Calculated properties

C10H8Cl2CuI2N2 [P-1] by rVV10 => largest local magnetic moment (spin contribution) 0.530 Bohr magnetons
Gd2Mn2O7 [C2/m] by HSE06 => largest local magnetic moment (spin contribution) 6.866 Bohr magnetons
RbMgCrF6 [P312] by PBEsol+SOC => largest local magnetic moment (spin contribution) 2.797 Bohr magnetons, maximum absolute local orbital moment 0.037 Bohr magnetons
SrBiFeNbO6 [R3], biaxial ε∥ = -1.5%, (0001) plane by mBEEF => largest local magnetic moment (spin contribution) 3.640 Bohr magnetons, E_strain 5.165 meV/atom, average in-plane stress (tensile positive) -3.699 GPa
ErMg2La [Fm-3m] by LDA => largest local magnetic moment (spin contribution) 2.378 Bohr magnetons
MnRh2Ga [Fm-3m], spins tetrahedral by GGA-PBEsol => largest local magnetic moment (spin contribution) 3.544 Bohr magnetons, energy difference ΔE with respect to the FM-initialised solution 59.35 meV per Mn atom
CrPO4 [Cmcm], at 15 GPa by HSE06 => largest local magnetic moment (spin contribution) 2.855 Bohr magnetons; vs experimental value: CrPO4 (β, CrVO4 type, Cmcm) at ambient pressure: ordered moment = 2.5 μB (for Cr, neutron diffraction)
BaSrCo4O8 [P-3], under uniaxial strain of +1.5% in the [0001] direction by HSE06 => largest local magnetic moment (spin contribution) 2.914 Bohr magnetons
CrGaB2O6 [R-3], all spins aligned parallel by DSH => largest local magnetic moment (spin contribution) 2.952 Bohr magnetons
Sr2NiSO6 [I4/m] by GGA-PBEsol => largest local magnetic moment (spin contribution) 1.523 Bohr magnetons
FePO4 [C2] by mBEEF => largest local magnetic moment (spin contribution) 4.110 Bohr magnetons; vs experimental value: FePO4 (Pnma): ordered moment = 4.15 μB (for Fe, at 2 K, by neutron diffraction, on a powder)
CuTaVO6 [P1] by GGA-PBEsol (remark: not the ground state) => largest local magnetic moment (spin contribution) 0.569 Bohr magnetons
Rb2KRuF6 [Fm-3m] by HSE03 => largest local magnetic moment (spin contribution) 0.868 Bohr magnetons
rhodochrosite (MnCO3) [R-3c], under uniaxial strain of -2% in the [0001] direction by r²SCAN => largest local magnetic moment (spin contribution) 4.560 Bohr magnetons, E_strain 1.159 meV/atom, σ_uniaxial (tensile > 0) -1.968 GPa; vs experimental value: unstrained MnCO3 (calcite, R-3c): ordered moment = 5 μB (for Mn)
Li2MnCl4 [I-42m], all spins aligned parallel by HSE06 => largest local magnetic moment (spin contribution) 4.508 Bohr magnetons
Cs4IrS4 [C2/m], under uniaxial strain of -1.5% in the [100] direction by r²SCAN+D3(BJ) (remark: not the ground state) => largest local magnetic moment (spin contribution) 1.368 Bohr magnetons, E_strain 0.378 meV/atom, σ_uniaxial (tensile > 0) -0.231 GPa
C12H36Cl12O6S6Tc3 [P-1], pressurized to 3 GPa by rVV10 => largest local magnetic moment (spin contribution) 2.109 Bohr magnetons
Mn4HgO5 [I4/m], spins alternating (001) planes by HSE06 => largest local magnetic moment (spin contribution) 4.524 Bohr magnetons
Cs2NpBr6 [Fm-3m] by mTASK (remark: not the ground state) => largest local magnetic moment (spin contribution) 3.450 Bohr magnetons
rutile VO2, up-down-up-down spin configuration by PBEsol+SOC (remark: doubtful) => largest local magnetic moment (spin contribution) 0.002 Bohr magnetons
CdCoF5 [Immm], +3.6% shear strain between [010] and [001] by r²SCAN => largest local magnetic moment (spin contribution) 3.263 Bohr magnetons, E_strain -0.593 meV/atom, shear stress 0.142 GPa
Gd2CN2O2 [P-3m1], (0001)-plane biaxial strain: +1.6%, cell clamped out of plane by r²SCAN => largest local magnetic moment (spin contribution) 6.755 Bohr magnetons, E_strain 5.351 meV/atom, average in-plane stress (tensile positive) 4.018 GPa
K4IrS4 [C2/m] by TASK (remark: not the ground state) => largest local magnetic moment (spin contribution) 1.578 Bohr magnetons
Ni3Pb [Pm-3m], lattice fixed to that of Pd3Pb by AM05 => largest local magnetic moment (spin contribution) 0.000 Bohr magnetons
Ca2Eu2Ni3B5 [C2/m] by PBE+U => largest local magnetic moment (spin contribution) 6.660 Bohr magnetons
PbVO3 [P21/m], FM spin arrangement by ωB97X => largest local magnetic moment (spin contribution) 1.005 Bohr magnetons
KVWO6 [Ima2] by PBE+U => largest local magnetic moment (spin contribution) 0.000 Bohr magnetons
CsRbMnF5 [Pmmm] by CAM-B3LYP => largest local magnetic moment (spin contribution) 3.737 Bohr magnetons
Zn7CuO8 [P4/mmm], (110)-plane biaxial strain: +2%, cell clamped out of plane by HSE06 => largest local magnetic moment (spin contribution) 0.788 Bohr magnetons
CsOsF6 [R-3m], +1% [1-100] uniaxial strain, lateral dimensions fixed by AM05 => largest local magnetic moment (spin contribution) 1.954 Bohr magnetons, E_strain 0.141 meV/atom, σ_uniaxial (tensile > 0) 0.236 GPa
CrPtF6 [P-1], ferromagnetic (010) planes stacked antiferromagnetically by SOGGA => largest local magnetic moment (spin contribution) 2.557 Bohr magnetons
CrCo2PdN [P4/mmm], under uniaxial strain of +2.4% in the [001] direction by HSE03 => largest local magnetic moment (spin contribution) 3.222 Bohr magnetons